Simulation summary

Q: What does PET-OMAD-S (machine-learned potential) give for SnSiGe$_4$C$_6$ (Cm)?
A: The bulk modulus is 172 GPa.

Task: estimate the BLYP+D3(BJ) result for zinc-blende cadmium selenide (F$\bar{4}$3m).
Answer: volume 29 Å³/atom
In experiments on CdSe (P63mc), the volume is 28.05 Å³/atom (diffraction).

Task: estimate the PET-OMat-S (machine-learned potential) result for CaAl$_2$PbSi (P3m1).
Answer: shear modulus (Hill average) 5.45 GPa, Young's modulus (Hill average) 15.74 GPa, elastic constant C11 69.14 GPa, elastic constant C12 47.48 GPa, elastic constant C13 33.48 GPa and elastic constant C33 57.23 GPa

Q: What does DFT (PBEsol) give for the (0001) surface of Zr3Al (P63/mmc) (7.5 Å film)?
A: The work function is 4.0 eV.

Task: estimate the HSE06@PBE result for a Ge atom occupying a Si lattice site in Ag$_2$ZnSiO$_4$ (Pc) (substituted fraction x = 1/4).
Answer: calculated widest gap near the Fermi level 1.992 eV and calculated gap between filled and empty levels 1.992 eV

Task: estimate the vdW-DF-cx result for the (100) facet of Co$_2$NiSi$_6$ (Immm) (d$_{slab}$ = 7.6 Å).
Answer: work function 4.9 eV

Task: estimate the DFT (PBEsol) result for Sc$_2$InAl$_2$N$_5$ (C2/m).
Answer: formation energy -1.2 eV/atom

Task: estimate the DFT (PBEsol) result for the (001) facet of diamond cubic silicon (21.8 Å thick hydrogen-passivated film).
Answer: ionization potential 4.8 eV